Simulation summary

compound & space group & case & expt. & theory & remark & result \\
\hline
FeAsO4 & Cmcm & - & FeAsO4 (P21/c): formation enthalpy -899 kJ/mol (298.15 K, calorimetry) & DFT (PBE) & - & formation enthalpy -1.15 eV/atom \\
Al₅As₅InP & Cm, monoclinic & - & - & DFT-LDA & doubtful & CBM effective mass 0.32 m_e \\
CuOSSr & Pm, monoclinic & - & - & MACE-MPA-0 (machine-learned potential) & - & formation enthalpy -1.39 eV/atom \\
S₃Zr & - & two-dimensional crystal & - & PET-MAD-S 1.6 (machine-learned potential) & - & in-plane ⟨Y2D⟩ 88.29 N/m \\
CuLiS & P6₃/mmc, hexagonal & under biaxial strain of +2% in the (0001) plane & - & DFT (PBEsol) & - & CBM effective mass 0.13 m_e \\
SnCdZnO3 & P3m1 & - & - & DFT (PBEsol) & - & electronic density of states near the Fermi level (within about 0.4 eV) 0.065 states/eV per atom \\
ordered Ta₀.₂₅Nb₀.₇₅P & P1, triclinic & P1 site ordering, fraction of unlike pairs = 44% & - & DFT (PBE) & - & E − E(Cm ordering) 0.002 meV/atom \\
tridymite-type AlO₄P & P6₃mc, hexagonal & - & - & PBE+D4 & - & CBM effective mass 0.63 m_e \\
Te₂Zr & - & two-dimensional crystal, in-plane εxx = εyy = +3% & - & DFT (PBEsol) & - & lowest zone-centre optic mode frequency (negative when imaginary) 98.72 cm-1 \\
Li2ScAsS4 & C2/m & - & - & r2SCAN meta-GGA & doubtful & CBM effective mass 0.96 m_e \\
AgSnAs & P42/mmc & - & - & HSE06 hybrid DFT & - & calculated band-gap energy 0.00 eV \\
As₃BiNi₄ & Pmm2, orthorhombic & - & - & revPBE & - & electronic density of states near the Fermi level (within about 0.2 eV) 0.634 states/eV per atom \\
Li4GaBSb2 & R-3m & at 6 GPa & - & DFT (PBE) & - & a-axis length 4.416 angstrom; length of lattice vector c 43.12 angstrom; volumetric mass density 4.813 g/cm3; mean distance to the closest neighbouring atom 2.604 angstrom; shortest Sb–X distance (X in the first shell) 2.568 angstrom; longest Sb–X distance (X = first-shell neighbor) 3.167 angstrom \\
MgGeSi2N4 & I-4 & - & - & DFT (PBE) & - & a-axis length 4.849 angstrom; length of lattice vector c 7.920 angstrom; volumetric mass density 3.730 g/cm3; mean distance to the closest neighbouring atom 1.881 angstrom \\
alpha-Fe & - & - & volume 11.73 Å³/atom (diffraction) & DFT (PBE) & - & mean atomic volume 11.3 Å³ per atom \\
Mn2SSe & P3m1 & - & - & WC & not the ground state; doubtful & electronic density of states near the Fermi level (within about 0.2 eV) 0.407 states/eV per atom; spin polarisation of the electronic states near the Fermi level -39.09 % \\